Computed values

| crystal | space group | case | theory | remark | result | observed |
|---|---|---|---|---|---|---|
| Ge3Si5 | Cm | - | DFT-r2SCAN | - | directional harmonic mean hole mass ⟨1/mh*⟩⁻¹ 0.161 m_e | - |
| ordered Cd0.25Zn0.75Se0.5Te0.5 | #6 | (001) plane strained biaxially by -2.4% | DFT-PBEsol | doubtful | directional harmonic mean hole mass ⟨1/mh*⟩⁻¹ 0.471 m_e | - |
| PbSnO3 | #221 | keeping the PbTiO3 lattice | DFT-PBEsol | - | directional harmonic mean hole mass ⟨1/mh*⟩⁻¹ 0.597 m_e | - |
| ordered ZrS0.5Se1.5 | - | isolated sheet | DFT-PBE | doubtful | directional harmonic mean hole mass ⟨1/mh*⟩⁻¹ 1.452 m_e | - |
| Cs2Ag2TiS4 | #132 | - | DFT (LDA) | - | directional harmonic mean hole mass ⟨1/mh*⟩⁻¹ 0.540 m_e | - |
| wurtzite ZnS | #186 | under uniaxial strain of -3.6% in the [11-20] direction | DFT-PBEsol | - | directional harmonic mean hole mass ⟨1/mh*⟩⁻¹ 0.432 m_e; elastic strain energy 7.872 meV atom⁻¹; uniaxial tensile stress (negative in compression) -3.559 GPa | unstrained ZnS (P63mc): hole mass 1.4 m_e (along c, top) |
| perovskite NaZnF3 | - | (001) plane strained biaxially by +3%, remaining dimensions unchanged | DFT-PBE | doubtful | directional harmonic mean hole mass ⟨1/mh*⟩⁻¹ 1.576 m_e | - |
| InGaO3 | #140 | pressurized to 5 GPa | DFT-PBEsol | - | directional harmonic mean hole mass ⟨1/mh*⟩⁻¹ 0.906 m_e | - |
| MgGeO2 | #99 | pressurized to 3 GPa | rev-vdW-DF2 | - | directional harmonic mean hole mass ⟨1/mh*⟩⁻¹ 1.012 m_e | - |
| Ge3ZrSn2O9 | #65 | - | DFT-r2SCAN | doubtful | directional harmonic mean hole mass ⟨1/mh*⟩⁻¹ 0.637 m_e | - |
| LiBS2 | R3m | at 6 GPa | PW91 | - | directional harmonic mean hole mass ⟨1/mh*⟩⁻¹ 0.797 m_e | - |
| In2AlN3 | #71 | - | DFT-PBEsol | - | directional harmonic mean hole mass ⟨1/mh*⟩⁻¹ 0.529 m_e; Voigt–Reuss–Hill shear modulus 119.0 GPa; E_VRH 297.5 GPa; VRH Poisson's ratio 0.250; aggregate compressional wave velocity VP 6.963 km s⁻¹ | - |
| Ga2AlBN4 | #8 | - | DFT-r2SCAN | doubtful | directional harmonic mean hole mass ⟨1/mh*⟩⁻¹ 0.654 m_e | - |
| SnGeSiO6 | P2 | - | WC | doubtful | directional harmonic mean hole mass ⟨1/mh*⟩⁻¹ 2.754 m_e | - |
| ordered In0.2Al0.8As0.8Sb0.2 | #44 | under uniaxial strain of +2.4% in the [100] direction | DFT (LDA) | - | directional harmonic mean hole mass ⟨1/mh*⟩⁻¹ 0.179 m_e; elastic strain energy 3.985 meV atom⁻¹; uniaxial tensile stress (negative in compression) 2.160 GPa | - |
| SrPbZr2O6 | Pmm2 | -1.2% uniaxial strain along [010] | DFT-PBE | doubtful | directional harmonic mean hole mass ⟨1/mh*⟩⁻¹ 1.892 m_e | - |
| Ga2S2Te | I41md | -3.6% biaxial strain in the (001) plane | r²SCAN+rVV10 | - | directional harmonic mean hole mass ⟨1/mh*⟩⁻¹ 0.472 m_e | - |
| AgSbTi2O6 | R3 | - | DFT-PBEsol | - | directional harmonic mean hole mass ⟨1/mh*⟩⁻¹ 1.519 m_e | - |
| GdGaO3 | #161 | - | PBE+U | - | directional harmonic mean hole mass ⟨1/mh*⟩⁻¹ 2.012 m_e; largest atomic spin magnetic moment 6.844 μ_B | - |
| ordered BaAl2As0.5P1.5 | #4 | under uniaxial strain of -1% in the [100] direction | PBE+D4 | - | directional harmonic mean hole mass ⟨1/mh*⟩⁻¹ 0.644 m_e; elastic strain energy 0.461 meV atom⁻¹; uniaxial tensile stress (negative in compression) -0.605 GPa | - |
| Ga4I7 | R-3m | - | DFT (LDA) | - | directional harmonic mean hole mass ⟨1/mh*⟩⁻¹ 1.166 m_e | - |
| LaLuAl2O6 | P-3m1 | - | DFT-r2SCAN | - | directional harmonic mean hole mass ⟨1/mh*⟩⁻¹ 2.009 m_e | - |
| LiSbS3 | #161 | - | DFT-r2SCAN | - | directional harmonic mean hole mass ⟨1/mh*⟩⁻¹ 0.807 m_e | - |
| LiCO2 | P21/c | - | DFT-r2SCAN | - | directional harmonic mean hole mass ⟨1/mh*⟩⁻¹ 1.766 m_e | - |